Simulation summary

According to GGA-PBEsol, Li2O in P42/mnm (-2.4% biaxial strain in the (110) plane) has a frequency of the lowest Γ-point optical mode (negative values denote imaginary frequencies) of 132.0 cm⁻¹, a mean clamped-ion dielectric constant of 3.067 and a static refractive index n(0) averaged over directions of 1.751. In the lab, unstrained Li2O (Fm-3m) shows an electronic permittivity of 2.68 (infrared reflectivity) and a refractive index of 1.644 (at 589.3 nm, 293 K). According to r²SCAN+rVV10, GaAgSSe in C2/m, no. 12 (in the InGaSSe lattice) has a frequency of the lowest Γ-point optical mode (negative values denote imaginary frequencies) of -27.25 cm⁻¹. According to GGA-PBEsol, W2Mo2Ge3Si5 in P4mm has a frequency of the lowest Γ-point optical mode (negative values denote imaginary frequencies) of 140.6 cm⁻¹, a phonon contribution to the basal-plane electrical resistivity at room temperature of 24.12 uOhm cm, a c-axis ρe-ph at room temperature of 13.78 uOhm cm, a dimensionless electron–phonon coupling λel-ph of 0.117 and a mean free path le of conduction electrons at room temperature of 27.03 nm. According to rVV10, BiBr3 in C2/m has a frequency of the lowest Γ-point optical mode (negative values denote imaginary frequencies) of 33.34 cm⁻¹. At the rigid-ion Morse (force field) level, 1T-NiLi2O2 shows a frequency of the lowest Γ-point optical mode (negative values denote imaginary frequencies) of 206.1 cm⁻¹. According to GGA-PBEsol, SnCuAs in P63mc, no. 186 has a frequency of the lowest Γ-point optical mode (negative values denote imaginary frequencies) of 15.31 cm⁻¹. At the HISS level, Ga4AlSr in P6/mmm, no. 191 shows a frequency of the lowest Γ-point optical mode (negative values denote imaginary frequencies) of 65.47 cm⁻¹. According to HSE, Pt3Rh in Pm-3m, no. 221 has a frequency of the lowest Γ-point optical mode (negative values denote imaginary frequencies) of 133.6 cm⁻¹.